First-principles data

PdTiGe (#62) (at 20 gigapascals) was studied in SCAN, where its density of states N(E) averaged over approximately E<sub>F</sub> ± 0.4 eV equals 0.343 states/eV per atom.

GaAlNp (#191) (P6/mmm ordering, 20% unlike pairs) was studied in DFT (PBEsol), where its cell volume per atom equals 18 Å3/atom.

tantalum disulphide (#166) was studied in rev-vdW-DF2, where its cell volume per atom equals 19 Å3/atom. As measured, TaS2 (Fmm2) has a volume of 35.06 Å³/atom (diffraction).

Within r²SCAN+D3(BJ), C<sub>5</sub>H<sub>11</sub>NO<sub>5</sub> (#9) is found to have a calculated minimum direct energy gap of 5.681 eV.

trimanganese silicide (#223) (at 6 gigapascals) was studied in DFT (r2SCAN), where its net magnetic moment μ equals 1.2 Bohr magnetons per atom.

Within hybrid DFT (HSE06), BiSbAs<sub>2</sub> (#160) is found to have a density of states N(E) averaged over approximately E<sub>F</sub> ± 0.2 eV of 0.118 states/eV per atom.

Within DFT (PBEsol), Ni<sub>4</sub>PtFe<sub>3</sub> (#47) is found to have a ΔE<sub>f</sub> of -0.1 eV atom⁻¹.

YGaN2 (P3m1) was studied in DFT (PBEsol), where its elastic constant C<sub>13</sub> equals 102.5 GPa, its elastic constant C<sub>33</sub> equals 220.9 GPa, its elastic constant C<sub>44</sub> equals 23.72 GPa, its Voigt-Reuss-Hill Poisson ratio ν<sub>VRH</sub> equals 0.366, its longitudinal wave speed c<sub>L</sub> in a polycrystal equals 5.883 km s⁻¹ and its polycrystalline transverse sound velocity equals 2.701 km s⁻¹.

Within DFT (r2SCAN), MoTi<sub>5</sub>CrN<sub>7</sub> (#160) (constrained to the CrTi<sub>5</sub>HfN<sub>7</sub> lattice) is found to have a density of states N(E) averaged over approximately E<sub>F</sub> ± 0.4 eV of 0.436 states/eV per atom, a spin polarization near E<sub>F</sub> of -0.58 % and a maximum atom-resolved spin moment of 2.503 μ_B.

K<sub>2</sub>CAs<sub>2</sub> (#139) was studied in DFT (PBEsol), where its median optical transition energy equals 2.585 eV.

Within DFT (PBEsol), AlRuNb (#38) is found to have a calculated electronic band gap of 0.0 eV.

Within DFT (PBEsol), V<sub>2</sub>HgZnO<sub>7</sub> (#5) (C2 ordering, 33% unlike pairs) is found to have a ΔE<sub>f</sub> of -1.8 eV atom⁻¹.

C14H4S12 (P21) (-0.8% uniaxial strain along [100]) was studied in HSE06+D3, where its cell volume per atom equals 17 Å3/atom. Experimentally, unstrained C14H4S12 (P21) has a volume of 16.21 Å³/atom (210 K, diffraction).

Within r²SCAN0, AgLiSc<sub>2</sub>Te<sub>4</sub> (#46) is found to have a calculated electronic band gap of 1.9 eV.

TiMn<sub>2</sub>NiO<sub>6</sub> (#146) was studied in DFT (r2SCAN) (remark: doubtful), where its electron band mass equals 5.73 m0.

Pd<sub>2</sub>Ge<sub>3</sub> (#194) was studied in PET-OMAD-S (machine-learned potential), where its cell volume per atom equals 17 Å3/atom.

Within DFT (PBEsol), Hg<sub>3</sub>S<sub>2</sub>Te (#9) (atomic ordering with Cc symmetry) (remark: doubtful: it relaxed to a cell whose proportions differ from the given one's by over 8%) is found to have a cell volume per atom of 28 Å3/atom.

AgYSrSe<sub>3</sub> (#63) (under biaxial strain of +1% in the (100) plane) was studied in DFT (PBEsol), where its cell volume per atom equals 25 Å3/atom.

Co<sub>2</sub>PtAl<sub>5</sub> (#139) was studied in DFT (PBEsol), where its min. optical phonon freq. at Γ (imag. as negative) equals 59.67 cm⁻¹.

Within DFT (LDA), Pt<sub>2</sub>TiSSe<sub>5</sub> (#156) (under biaxial strain of +2% in the (0001) plane) is found to have a calculated electronic band gap of 0.0 eV.

Al<sub>2</sub>InCo (#63) was studied in DFT (r2SCAN), where its cell volume per atom equals 16 Å3/atom.

Within MACE-MPA-0 (machine-learned potential), strontium metaniobate (#60) is found to have a cell volume per atom of 14 Å3/atom. Experimentally, SrNb2O6 (P21/c) has a volume of 13.18 Å³/atom (diffraction).

Within GFN1-xTB (tight binding), 2H-WS2 (P63/mmc) (+1.2% shear strain between [1-100] and [0001]) (remark: doubtful: it relaxed to a cell whose proportions differ from the given one's by over 8%) is found to have an elastic strain energy of 0.098 meV/atom and a shear stress τ of 0.143 GPa.

Within SevenNet-l3i5 (machine-learned potential), Zr4InSiC2 (P-6m2) is found to have a ΔE<sub>f</sub> of -0.8 eV atom⁻¹.

Within BLYP, Sc<sub>2</sub>MgO (#166) is found to have a calculated electronic band gap of 0.0 eV.

Ag<sub>2</sub>Si<sub>3</sub> (#164) was studied in RPA@r²SCAN, where its ΔE<sub>f</sub> equals 0.5 eV atom⁻¹.

GaAl3P2Sb2 (Cm) (+3% biaxial strain in the (001) plane) was studied in PET-OMat-S (machine-learned potential), where its elastic strain energy equals 14.82 meV/atom and its mean in-plane stress (negative in compression) equals 3.053 GPa.

C<sub>6</sub>H<sub>8</sub>Cl<sub>2</sub>N<sub>2</sub>Ni (#13) (at 3 gigapascals) was studied in B3LYP, where its calculated minimum direct energy gap equals 3.704 eV.

ordered In<sub>0.75</sub>Ga<sub>0.25</sub>Bi (#166) was studied in DFT (PBEsol), where its ΔE<sub>f</sub> equals 0.1 eV atom⁻¹.

Within DFT (LDA), HgBe<sub>3</sub>Se<sub>4</sub> (#215) is found to have a cell volume per atom of 19 Å3/atom.

AuPd<sub>3</sub>Lu (#2) was studied in DFT (r2SCAN), where its density equals 13.48 g/cm^3, its ⟨d<sub>NN</sub>⟩ equals 2.819 Å, its lattice parameter a equals 4.968 Å, its cell length b equals 5.017 Å and its c-axis length equals 7.634 Å.

Within DFT (PBEsol), monoclinic wolframite scandium orthoniobate is found to have a cell volume per atom of 12 Å3/atom.